Calculations on the (100) surface of TiCo5 (space group Cmmm) (7.0 Å film) with MEAM (force field) yield a surface energy of 2.5 J/m². Calculations on Nb-site Ni (Ni_Nb) in A15 Nb3Ge (space group Pm-3n) (1 in 24) with HSE06 yield a density of states within about 0.4 eV of the Fermi energy of 0.691 states/eV per atom. Calculations on α-IrLi2O3 (space group C2/m) with LMBJ yield a computed largest energy gap near the Fermi level of 1.890 eV and a computed occupied-unoccupied gap of 0.943 eV. When it is measured, the band gap is 0.34 eV (optical conductivity onset). With r2SCAN, we obtain for a neutral Fe-on-Ge antisite (next to 6 Fe) in Fe5CoGe6 (space group P2/m) (24-atom cell, from the pure elements) a formation energy of 0.4 eV. Calculations on a neutral Rb vacancy (V_Rb) in orthorhombic MnRb2Se2 (space group Ibam) (30-atom cell) with r2SCAN (remark: not the ground state) yield a total magnetic moment per cell of 29 μB and a maximum local spin moment of 4.416 μB. With r2SCAN, we obtain for the (101) surface of W2Cr (space group I4/mmm) (11.6 Å film) a mean nearest-neighbour (NN) spacing of 2.548 Å, a film thickness (nucleus to nucleus) of 10.36 Å and a separation of the closest pair of atoms of 2.437 Å. Calculations on the (11-20) face of hexagonal Zn4AuHf (space group P6/mmm) (4.3 Å film) with PBEsol yield a surface energy of 1.3 J/m². Calculations on the (100) face of tetragonal AlMg2NaS4 (space group I-42m) (12.0 Å film) with r²SCAN+rVV10 yield a CBM depth below vacuum of 3.6 eV. With HSE06, we obtain for the (10-10) face of hexagonal Pt3W (space group P6_3/mmc) (9.5 Å film) a workfunction of 5.4 eV. With HSE06, we obtain for the (110) surface of Sc4CoCu3 (space group P4/mmm) (11.2 Å film) a density of states within about 0.2 eV of the Fermi energy of 0.530 states/eV per atom, a spin polarization P close to the Fermi level of 4.11 % and a maximum local spin moment of 1.604 μB. With optB86b-vdW, we obtain for monoclinic AsP (space group P2_1/m) a density of states within about 0.2 eV of the Fermi energy of 0.147 states/eV per atom. Calculations on orthorhombic In8Mg3Sr3 (space group Immm) with PBEsol yield an E_form of -0.4 eV per atom. With r2SCAN, we obtain for the (110) face of tetragonal ZnCaBa (space group P4/nmm) (5.4 Å film) a surface energy of 0.5 J/m². With MGGAC, we obtain for the (010) face of monoclinic V2Ga2O7 (space group C2/m) (12.8 Å film) a net magnetization of 0.2 μB/atom. Calculations on a neutral Si vacancy (V_Si) (site 6 of 8) in monoclinic Si2CGe (space group Cm) (48-atom cell, from the pure elements) with r²SCAN+D3(BJ)+SOC (remark: doubtful: it includes the strain energy of another functional's geometry) yield a formation energy of 3.0 eV. Calculations on the (001) face of orthorhombic CoLa3 (space group Pnma) (9.7 Å film) with r²SCAN+rVV10 yield a surface energy of 1.1 J/m². With r²SCAN+rVV10, we obtain for the (100) surface of MgNiSn2 (space group Cmmm) (4.6 Å film) (remark: doubtful: it includes the strain energy of another functional's geometry) a surface energy of 1.0 J/m². Calculations on Cd substituting for Si in Fe5B2Si (space group I4/mcm) (1 in 4) with PBEsol+DMFT yield a maximum PM-phase persistent d-shell moment of 1.352 μB and a largest instantaneous d-shell magnetic moment of 2.119 μB. With OFR2, we obtain for tetragonal In5CoLa (space group P4/mmm) a density of states within about 0.4 eV of the Fermi energy of 0.478 states/eV per atom. Calculations on Co-site Zn (Zn_Co) (site 3 of 4) in hexagonal Co7Rh3 (space group P-6m2) (4.76% Zn) with PBEsol yield a lattice parameter along the a axis of 2.573 Å, a unit cell dimension c of 20.37 Å, a mean dopant-site bond length (CN = 12) of 2.563 Å and a lattice volume change on a per-atom basis of 0.587 %. Calculations on hexagonal RuY6Sb2 (space group P-62m) with HSE06 yield a density of states within about 0.4 eV of the Fermi energy of 0.754 states/eV per atom. Calculations on a neutral Al vacancy (next to 8 Al and 4 Cu) in TaCuAl6 (space group P4/mmm) (32-atom cell, from the pure elements) with r²SCAN+SOC yield a formation energy of -0.2 eV. Calculations on the (11-20) face of trigonal TlMgCsCl6 (space group P312) (6.6 Å film) with LDA yield a VBM depth below vacuum of 7.1 eV. With PET-OMat-S (machine-learned potential), we obtain for the (110) face of tetragonal Pd5HfSc4 (space group P4/mmm) (9.2 Å film) a surface energy of 1.1 J/m². With rMS-RPBEl, we obtain for As substituting for Se (next to 1 Hf and 2 Ti) in a sheet of Hf2Ti2VSe10 (5% As) (remark: doubtful: the cells may differ in a second way, such as a distortion that only some of them made, so their differences needn't come from the stated change) a spin polarization P close to the Fermi level of 39.46 %, a total magnetic moment per cell of 1.815 μB and a maximum local spin moment of 1.242 μB. Calculations on tetragonal GaAlIn6As6P2 (space group I4/mmm) with HSE06 yield a computed Eg of 0.0 eV. With r2SCAN, we obtain for N substituting for O (site 2 of 3) in BaCaHf2O6 (space group Imm2) (1 in 18) a lattice parameter along the a axis of 5.811 Å, a cell length b of 8.206 Å, a unit cell dimension c of 5.797 Å, a mean dopant-site bond length (CN = 2) of 2.135 Å and a lattice volume change on a per-atom basis of 0.574 %. With r2SCAN, we obtain for Ta-site Zr (Zr_Ta) (site 1 of 2) in tetragonal NbTa2TiC4 (space group P4mm) (1 in 8) a density of states within about 0.4 eV of the Fermi energy of 0.301 states/eV per atom. Calculations on neutral Au on the Ag site (Au_Ag) in orthorhombic AgAu3 (space group Pmm2) (32-atom cell) with WC yield a density of states within about 0.4 eV of the Fermi energy of 0.273 states/eV per atom. Calculations on the (100) surface of Ba2Au (space group I4/mcm) (11.8 Å film) with HSE06 yield a density of states within about 0.2 eV of the Fermi energy of 0.675 states/eV per atom. With PBEsol, we obtain for tetragonal IrV2Ti2 (space group I4/mmm) a single-crystal elastic constant C33 of 315.1 GPa, a single-crystal elastic constant C44 of 79.75 GPa, a νH of 0.320, an isotropic aggregate VP of 5.760 km s⁻¹, an aggregate shear-wave velocity VS of 2.963 km s⁻¹ and a θD from the mean sound velocity of 408.7 K. Calculations on cubic Rh7Yb4Ge6 (space group Im-3m) with TASK (remark: 4f moments left out) yield a density of states within about 0.4 eV of the Fermi energy of 0.344 states/eV per atom and a maximum local spin moment of 0.000 μB.